According to hybrid DFT (HSE06), rocksalt LaTe has a shear modulus of a randomly oriented polycrystal of 22.8 GPa, a polycrystalline Young's modulus E of 60.8 GPa, an isotropic transverse contraction ratio of 0.333, an elastic stiffness c11 of 152 GPa, an elastic stiffness c12 of 14.6 GPa and an elastic stiffness c13 of 14.6 GPa.

At the vdW-DF3-opt2 level, eitelite Na2Mg(CO3)2 shows a shear modulus of a randomly oriented polycrystal of 39.9 GPa, a polycrystalline Young's modulus E of 102 GPa, an isotropic transverse contraction ratio of 0.272, an elastic stiffness c11 of 180 GPa, an elastic stiffness c12 of 48.5 GPa and an elastic stiffness c13 of 33.5 GPa.

According to DFT (PBE), NaCaB5O6(OH)6·5H2O [P-1] has a shear modulus of a randomly oriented polycrystal of 16.5 GPa, a polycrystalline Young's modulus E of 42.0 GPa, an isotropic transverse contraction ratio of 0.272, an elastic stiffness c11 of 69.2 GPa, an elastic stiffness c12 of 13.4 GPa and an elastic stiffness c13 of 13.6 GPa.

At the rVV10 level, rocksalt CeS shows a shear modulus of a randomly oriented polycrystal of 48.3 GPa, a polycrystalline Young's modulus E of 119 GPa, an isotropic transverse contraction ratio of 0.228, an elastic stiffness c11 of 206 GPa, an elastic stiffness c12 of 6.0 GPa and an elastic stiffness c13 of 6.0 GPa.

At the r2SCAN+D3 level, BaFeSi4O10 [P4/ncc] (remark: D3 may have made this false) shows a shear modulus of a randomly oriented polycrystal of 28.2 GPa, a polycrystalline Young's modulus E of 76.8 GPa, an isotropic transverse contraction ratio of 0.361, an elastic stiffness c11 of 162 GPa, an elastic stiffness c12 of 104 GPa and an elastic stiffness c13 of 63.4 GPa.

At the optB86b-vdW level, cubic Laves phase CeAl2 shows a shear modulus of a randomly oriented polycrystal of 49.0 GPa, a polycrystalline Young's modulus E of 121 GPa, an isotropic transverse contraction ratio of 0.231, an elastic stiffness c11 of 160 GPa, an elastic stiffness c12 of 32.2 GPa and an elastic stiffness c13 of 32.2 GPa. Measurements on CeAl2 (Fd-3m) find a Poisson's ratio of 0.168.

According to DFT (PBEsol), γ′-Ni3Al [Pm-3m] has a shear modulus of a randomly oriented polycrystal of 97.0 GPa, a polycrystalline Young's modulus E of 251 GPa, an isotropic transverse contraction ratio of 0.295, an elastic stiffness c11 of 274 GPa, an elastic stiffness c12 of 170 GPa and an elastic stiffness c13 of 170 GPa. Experimentally, it has a shear modulus of 77.8 GPa (L1_2), a Young's modulus of 200 GPa, a Poisson's ratio of 0.305 (cubic L12, ceramic, 300 K), a C11 of 223 GPa (single crystal, 300 K) and a C12 of 149 GPa.

At the rVV10 level, ε-FeSi shows a shear modulus of a randomly oriented polycrystal of 140 GPa, a polycrystalline Young's modulus E of 344 GPa, an isotropic transverse contraction ratio of 0.229, an elastic stiffness c11 of 378 GPa, an elastic stiffness c12 of 129 GPa and an elastic stiffness c13 of 129 GPa. In experiments on it, the shear modulus is 116.5 GPa (ultrasonic interferometry with synchrotron X-rays), the Young's modulus is 310 GPa, the C11 is 346.3 GPa (single crystal, 6.5 K, ultrasonic pulse-echo) and the C12 is 113 GPa (single crystal, 300 K).

According to BEEF-vdW, LaPO4 [P21/c] has a shear modulus of a randomly oriented polycrystal of 46.9 GPa, a polycrystalline Young's modulus E of 122 GPa, an isotropic transverse contraction ratio of 0.295, an elastic stiffness c11 of 220 GPa, an elastic stiffness c12 of 66.0 GPa and an elastic stiffness c13 of 63.6 GPa. Experiment gives it a shear modulus of 53 GPa (monazite), a Young's modulus of 133 GPa (monazite) and a Poisson's ratio of 0.28 (monazite).

At the r2SCAN+D4 level, BN [F-43m] shows a shear modulus of a randomly oriented polycrystal of 408 GPa, a polycrystalline Young's modulus E of 912 GPa, an isotropic transverse contraction ratio of 0.118, an elastic stiffness c11 of 832 GPa, an elastic stiffness c12 of 180 GPa and an elastic stiffness c13 of 180 GPa. When it is measured, the shear modulus is 405 GPa (cubic, polycrystal, 298 K, binderless sintered, grain size 2-12 um), the Young's modulus is 900 GPa (cubic, polycrystal, 298 K, binderless sintered, grain size 2-12 um), the Poisson's ratio is 0.15 (cubic), the C11 is 820 GPa (cubic, 298 K) and the C12 is 190 GPa (cubic (c-BN)).

At the HSEsol level, Ba2YCu3O7 [Pmmm] shows a shear modulus of a randomly oriented polycrystal of 69.7 GPa, a polycrystalline Young's modulus E of 178 GPa, an isotropic transverse contraction ratio of 0.276, an elastic stiffness c11 of 262 GPa, an elastic stiffness c12 of 131 GPa and an elastic stiffness c13 of 67.1 GPa. When Ba2YCu3O7 (Pmmm) is measured, the shear modulus is 63.09 GPa (powder, 0 K, ultrasonic pulse-echo), the Young's modulus is 182 GPa (orthorhombic, 300 K, self-flux grown, AFM force spectroscopy) and the Poisson's ratio is 0.163 (4.2% porosity).

At the BEEF-vdW level, ErPdBi [F-43m] shows a shear modulus of a randomly oriented polycrystal of 34.5 GPa, a polycrystalline Young's modulus E of 89.7 GPa, an isotropic transverse contraction ratio of 0.302, an elastic stiffness c11 of 116 GPa, an elastic stiffness c12 of 55.3 GPa and an elastic stiffness c13 of 55.3 GPa. In experiments on it, the Young's modulus is 110 GPa (half-Heusler, polycrystal, PEM).